First-principles data

At the DFT (r2SCAN) level, K2CdSnS4 [I-4] shows a V/N of 28.8 Å3/atom. At the DFT (r2SCAN) level, NaMg₂Se₂Cl [Cmc2₁] shows a V/N of 27.4 Å3/atom. At the HSE06+D3 level, yttrium oxyselenide [P3̄m1] shows a V/N of 16.6 Å3/atom. At the r2SCAN+rVV10 level, enargite Cu₃AsS₄ shows a V/N of 17.9 Å3/atom. In the lab, it shows a volume of 18.37 Å³/atom (diffraction). At the r2SCAN+rVV10 level, Na₂MgP [P4/nmm] shows a V/N of 25.0 Å3/atom. At the r2SCAN+rVV10 level, rubidium niobate [R3m] shows a V/N of 13.5 Å3/atom. When RbNbO3 (P-1) is measured, the volume is 17.24 Å³/atom (diffraction). According to r2SCAN+rVV10, SrSn₃As₄ [R3̄m] has a V/N of 24.8 Å3/atom. At the r2SCAN+rVV10 level, AlSi₂O₅(OH) [P1̄] shows a V/N of 10.4 Å3/atom.